Benchmark for Na2ZnGe2S6 (Cc)

Band gap: calculated: PBEsol-1/2, on the r2SCAN structure 3.07 eV; r2SCAN0, on the r2SCAN structure 4.42 eV; OFR2 2.43 eV; r2SCAN with spin-orbit coupling, on the r2SCAN structure 2.76 eV; TASK, on the r2SCAN structure 3.39 eV; r2SCAN meta-GGA 2.76 eV; optB88-vdW 2.12 eV; evGW0, on the r2SCAN structure 4.43 eV; r2SCAN+rVV10 2.71 eV; SCAN 2.65 eV; PBE0 4.21 eV; DFT (PBEsol) 2.22 eV; DFT-LDA 2.14 eV; HSE06 hybrid DFT 3.49 eV | lab: 3.25 eV
Density: calculated: r2SCAN meta-GGA 2.91 g/cm³ | lab: 2.947 g/cm³ (monoclinic, calculated from X-ray cell); 2.988 g/cm³ (monoclinic, calculated from X-ray cell)
Volume: calculated: r2SCAN meta-GGA 23.32 Å³/atom; r2SCAN+rVV10 22.68 Å³/atom; r2SCAN-L 23.13 Å³/atom; r2SCAN+D4 22.82 Å³/atom; DFT-LDA 21.67 Å³/atom; r2SCAN+D3 22.56 Å³/atom; SCAN 23.03 Å³/atom; HSE06+D3 21.92 Å³/atom; revTPSS 23.65 Å³/atom; HSE06 hybrid DFT 24.03 Å³/atom; PBE0 23.95 Å³/atom; OFR2 22.6 Å³/atom; DFT (PBEsol) 22.91 Å³/atom; HSEsol 22.86 Å³/atom | lab: 22.68 Å³/atom (293 K, diffraction)